Computed values

Q: What does GGA-PBE give for PbSiGe2 [P3m1] (-0.8% biaxial strain in the (0001) plane)?
A: The V/N is 27.0 Å^3/atom.

Q: What does GGA-PBEsol give for cubic MgZnAl4O8 [F-43m, no. 216]?
A: The V/N is 9.5 Å^3/atom.

Q: What does PBE+D3(BJ) give for hexagonal MgZn2Te3 [P63mc, no. 186]?
A: The V/N is 29.6 Å^3/atom.

Q: What does MACE-MPA-0 (machine-learned potential) give for cubic NiSc [Pm-3m, no. 221] ((001) in-plane biaxial strain of -1.5%)?
A: The V/N is 15.7 Å^3/atom.
Experimentally, unstrained NiSc (Pm-3m) has a volume of 15.94 Å³/atom (diffraction).

Q: What does PET-OMat-S (machine-learned potential) give for NbP [P-6m2] (at 2.5 GPa)?
A: The V/N is 16.0 Å^3/atom.

Task: estimate the GGA-PBEsol result for NiCoS2 [P-3m1].
Answer: V/N 12.4 Å^3/atom

Q: What does EAM (force field) give for L12 AuCu3 ((001) in-plane biaxial strain of +0.8%)?
A: The V/N is 13.1 Å^3/atom.
Experiment gives unstrained AuCu3 (Pm-3m) a volume of 13.08 Å³/atom (diffraction).

Task: estimate the GGA-PBE result for trigonal TaWSi2C4 [P3m1, no. 156] ((0001) in-plane biaxial strain of -2.4%).
Answer: V/N 11.7 Å^3/atom

Q: What does GGA-PBEsol give for rhombohedral Ga2TeS [R-3m, no. 166] ((10-10) in-plane biaxial strain of +1%)?
A: The V/N is 21.1 Å^3/atom.

Q: What does MS2 give for trigonal Sc2InN3 [P-3m1, no. 164]?
A: The V/N is 11.8 Å^3/atom.

Q: What does PBE+D3 give for hexagonal In2GaAlS6 [P-6m2, no. 187]?
A: The V/N is 21.2 Å^3/atom.

Q: What does MACE-MPA-0 (machine-learned potential) give for VPt2Si3 [Pmc21] (+3% biaxial strain in the (001) plane)?
A: The V/N is 15.0 Å^3/atom.

Q: What does rev-vdW-DF2 give for rhombohedral Ge2Sb2Te5 [R3m, no. 160]?
A: The V/N is 30.7 Å^3/atom.

Q: What does PET-OMat-S (machine-learned potential) give for beta-Si3N4 (under uniaxial strain of -1% in the [1-100] direction)?
A: The V/N is 10.6 Å^3/atom.
Experimentally, unstrained Si3N4 (P63/m) has a volume of 10.39 Å³/atom (200 K, diffraction).

Q: What does GFN1-xTB (tight binding) give for In3Ga2P5 [R3m]?
A: The V/N is 24.6 Å^3/atom.

Q: What does LDA give for tetragonal Cd2ZnS3 [I-4m2, no. 119]?
A: The V/N is 21.9 Å^3/atom.

Task: estimate the WC result for cubic TaFe3 [Fm-3m, no. 225].
Answer: V/N 12.5 Å^3/atom

Q: What does PET-OMat-S (machine-learned potential) give for rhombohedral GaSc4N5 [R-3m, no. 166]?
A: The V/N is 11.2 Å^3/atom.

Q: What does GFN1-xTB (tight binding) give for HfSi4C5 [P3m1]?
A: The V/N is 12.3 Å^3/atom.

Task: estimate the GGA-PBE result for TaVSe5 [I4mm] (at 2 GPa).
Answer: V/N 36.0 Å^3/atom

Task: estimate the r²SCAN result for natrotantite (Na2Ta4O11).
Answer: V/N 12.1 Å^3/atom
As measured, it has a volume of 11.99 Å³/atom (diffraction).

Task: estimate the GGA-PBEsol result for cubic RePtSb [F-43m, no. 216].
Answer: V/N 19.4 Å^3/atom

Task: estimate the GGA-PBEsol result for tetragonal ZrNiSi2 [P4mm, no. 99].
Answer: V/N 14.6 Å^3/atom

Task: estimate the LDA result for Ta3AlC2 MAX phase.
Answer: V/N 12.9 Å^3/atom
In experiments on it, the volume is 13.18 Å³/atom (293 K, diffraction).